Crystal, Symmetry, System, Theory, Remark, Result, expt.
rhombohedral CuScO2, -, -, DD-RSH-CAM with spin-orbit coupling, -, calculated lowest direct band-to-band transition energy minus band gap in DD-RSH-CAM 0.12 eV, -
K2MgSnTe4, I-42m, (100) surface, r²SCAN+rVV10, -, specific surface energy 0.30 J/m², -
Sb2TeS2, R3m, -, vdW-DF-cx, -, crystal density 5.52 g/cm^3; decomposition energy ΔEd (compound minus competing phases) 22 meV atom⁻¹, -
AuAsO4, C2/c, -, r²SCAN+U, -, K0 28 GPa, -
Sn2P2S6, R-3, -, HSE06, -, calculated direct gap Eg^dir 2.38 eV, -
LaSnO, P4/nmm, -, r2SCAN, -, crystal density 6.46 g/cm^3; decomposition energy ΔEd (compound minus competing phases) -64 meV atom⁻¹; cohesive energy 5.70 eV per atom; DOS(EF) 0.20 per eV per atom, -
SnSiC2, Pna21, "carriers: holes, per-atom: 0.1", r2SCAN, -, "r2SCAN Tc for p-type doping of 0.1 holes per atom 0.7 K; Tc (anisotropic, r2SCAN, 0.1 holes/atom) 0.7 K; EPC constant λ at a p-type doping level of 0.1 holes/atom (r2SCAN) 0.35; r2SCAN logarithmically averaged phonon energy ħω_log at a doping of 0.1 holes per atom 44.6 meV", -
Rb2TiSi3O9, P63/m, -, r2SCAN, -, cell volume per atom 13.8 Å³/atom, volume = 13.65 Å³/atom (diffraction)
AgCuCdSiTe4, I-4, -, r2SCAN, -, "r2SCAN-BTE κl ∥ a at 300 K 2.02 W/m·K; BTE-calculated b-direction phonon thermal conductivity κph at 300 K in r2SCAN 2.02 W/m·K; lattice contribution to the c-axis thermal conductivity at 300 K from Boltzmann transport theory at the r2SCAN level 2.00 W/m·K; cutoff MFP giving half of the total lattice thermal conductivity at 300 K by the BTE with the r2SCAN meta-GGA 94.5 nm; r2SCAN-BTE orientationally averaged lattice thermal conductivity at 300 K in the isotopically pure limit 2.04 W/m·K; 4-phonon to total scattering rate ratio for heat-carrying modes (phonon BTE, r2SCAN, 300 K) 17.9 %", -
ZrNbB3, Cmcm, -, PBEsol, -, bulk resistivity at room temperature 9.0 uOhm cm, -
Sn4As3, R-3m, -, r²SCAN+rVV10, -, ΔHf -0.09 eV per atom, -
Ruddlesden–Popper Sr3V2O7, I4/mmm, -, "Meep, on r²SCAN+U with the gap of HSE06", -, wire-grid polarizer extinction ratio at 193 nm 36.4 dB; wire grid polarizer transmission (193 nm) 29 %, -
BaCo(PO4)F, P212121, -, Boltzmann equation in r²SCAN+U, without scattering by spins, "ratio of κph along the most conductive direction to that along the least conductive (300 K, Boltzmann equation, r²SCAN+U) 1.19; lattice thermal conductivity along the least conductive direction at 300 K (BTE, r2SCAN+U) 1.62 W/m·K; κl,avg at T = 300 K from r²SCAN+U 1.73 W/m·K", -
BaInSn, P63/mmc, -, "the Boltzmann equation for a metal (r²SCAN, scaled by Ziman's formula, with PBEsol's spin-orbit correction)", -, "electrical resistivity due to phonon scattering at 77 K in the Ziman approximation, using r2SCAN with any correction for spin-orbit interaction 26.80 uOhm cm", -
Sc2AgTl, Fm-3m, -, G₀W₀@HSE06 with spin-orbit coupling, -, "E_inv (G0W0, negative for inverted bands) -0.39 eV; classification margin from one-shot GW 0.06 eV", -
La2GeCl2, P-3m1, -, r2SCAN, -, ΔHf -1.99 eV per atom, -